r2SCAN+D4 gives a cadmium-for-mercury substitution (site 1 of 2) in BeHg3S4 in I-42m, No. 121 (1 in every 24 substituted) a calculated widest gap near the Fermi level of 0.861 eV and a calculated gap between filled and empty levels of 0.861 eV.
DFT-HSE06 gives Ga2Al5P7 in Imm2 a calculated widest gap near the Fermi level of 2.192 eV and a calculated gap between filled and empty levels of 2.192 eV.
DFT-HSE06 predicts that Co substituting for Ag in AgAlS2 in P3m1 (25% Co) has a calculated widest gap near the Fermi level of 1.736 eV, a calculated gap between filled and empty levels of 1.736 eV, a net spin moment of the cell of 2 μB and a largest spin moment on one atom of 1.906 μB. In the lab, undoped AgAlS2 (I-42d) shows a band gap of 3.13 eV (single crystal, room-temperature gap).
DFT-PBEsol predicts that a silicon-for-magnesium substitution in zinc blende MgSe (12.5% Si substitution) (remark: doubtful) has a calculated widest gap near the Fermi level of 0.595 eV. Measurements on undoped MgSe (zinc blende, F-43m) find a band gap of 4.05 eV (300 K).
DFT-PBEsol predicts that a rhodium-for-tungsten substitution in SrWO4 in C2/c, No. 15 (1 in every 4 substituted) (remark: doubtful: it relaxed to a cell whose proportions differ from the given one's by over 8%) has a calculated widest gap near the Fermi level of 1.238 eV and a calculated gap between filled and empty levels of 0.070 eV.
DD-r2SCANH predicts that IrN2 in P21/c has a calculated widest gap near the Fermi level of 0.829 eV and a calculated gap between filled and empty levels of 0.829 eV.
r2SCAN+D3(BJ) predicts that WMoS3Se in Imm2, No. 44 has a calculated widest gap near the Fermi level of 0.741 eV and a calculated gap between filled and empty levels of 0.741 eV.
HSE12s gives Pb substituting for Ni in ilmenite NiTiO3 in R-3 (1 in 8) (remark: not the ground state) a calculated widest gap near the Fermi level of 3.211 eV, a calculated gap between filled and empty levels of 3.211 eV, a net spin moment of the cell of 14 μB and a largest spin moment on one atom of 1.807 μB.
DFT-HSE06 gives a lead-for-tin substitution in wurtzite-stannite Ag2HgSnSe4 (1 in every 4 substituted) a calculated widest gap near the Fermi level of 0.311 eV and a calculated gap between filled and empty levels of 0.311 eV.
AM05 predicts that a thallium-for-gallium substitution in MgGa2SnAs4 in I-42m, No. 121 (1 in every 8 substituted) has a calculated widest gap near the Fermi level of 0.255 eV and a calculated gap between filled and empty levels of 0.255 eV.
HSE06@PBE predicts that the neutral selenium self-interstitial in Tl3AsSe3 in R3m, No. 160 (simulation box of 28 atoms) has a calculated widest gap near the Fermi level of 1.325 eV and a calculated gap between filled and empty levels of 1.325 eV. In experiments on undoped Tl3AsSe3 (R3m), the band gap is 1.3 eV.
DFT-HSE06 predicts that a lutetium-for-magnesium substitution in geikielite (MgTiO3) (1 in every 8 substituted) has a calculated widest gap near the Fermi level of 3.731 eV, a calculated gap between filled and empty levels of 1.656 eV, a net spin moment of the cell of 1 μB and a largest spin moment on one atom of 0.671 μB. In the lab, undoped MgTiO3 (geikielite, R-3) shows a band gap of 3.7 eV.